crystal; symmetry; functional; result; experiment
Rb3Cd2SbO6; C2/m; HSE06; "calculated smallest valence-to-conduction band separation at the same k-point 3.42 eV; calculated band gap with SOC 3.24 eV; calculated minimum direct band gap with spin-orbit coupling 3.42 eV"; -
Na2SnGe2O6(OH)2; P-1; HSE06; "calculated smallest valence-to-conduction band separation at the same k-point 4.86 eV; calculated band gap with SOC 4.84 eV; calculated minimum direct band gap with spin-orbit coupling 4.87 eV"; -
SnO; Pbcm; HSE06; "calculated smallest valence-to-conduction band separation at the same k-point 2.44 eV; calculated band gap with SOC 2.30 eV; calculated minimum direct band gap with spin-orbit coupling 2.43 eV"; SnO (P4/nmm): smallest direct gap 2.5 eV, band gap 0.7 eV (indirect, optical absorption)
Ruddlesden-Popper Ba3Zr2S7; P42/mnm; r2SCAN+rVV10; calculated smallest valence-to-conduction band separation at the same k-point 1.17 eV; band gap 1.28 eV (single crystal, 295 K, photoluminescence peak)
PbAs2O6; P63/mcm; HSE06; "calculated smallest valence-to-conduction band separation at the same k-point 4.29 eV; calculated band gap with SOC 3.76 eV; calculated minimum direct band gap with spin-orbit coupling 4.09 eV"; -
B3N3H3Br3; Pnma; r2SCAN+rVV10; calculated smallest valence-to-conduction band separation at the same k-point 5.42 eV; -
Ag2Cd3P10; R3m; HSE06; "calculated smallest valence-to-conduction band separation at the same k-point 1.69 eV; calculated band gap with SOC 1.51 eV"; -
PbZnSn2Cl8; P-1; r2SCAN+rVV10; "calculated smallest valence-to-conduction band separation at the same k-point 3.34 eV; calculated band gap with SOC 2.68 eV"; -
GaUI6; C2/m; HSE06; calculated smallest valence-to-conduction band separation at the same k-point 0.11 eV; -
ordered Sr0.25Ca0.75F2; Pm-3m; HSE06; "calculated smallest valence-to-conduction band separation at the same k-point 9.23 eV; calculated band gap with SOC 9.23 eV"; -
Rb2NaZn2F7; I4/mmm; HSE06; "calculated smallest valence-to-conduction band separation at the same k-point 7.80 eV; calculated band gap with SOC 6.37 eV"; -
TlFe(SO4)2; R-3; HSE06; "calculated smallest valence-to-conduction band separation at the same k-point 3.21 eV; calculated band gap with SOC 3.20 eV"; -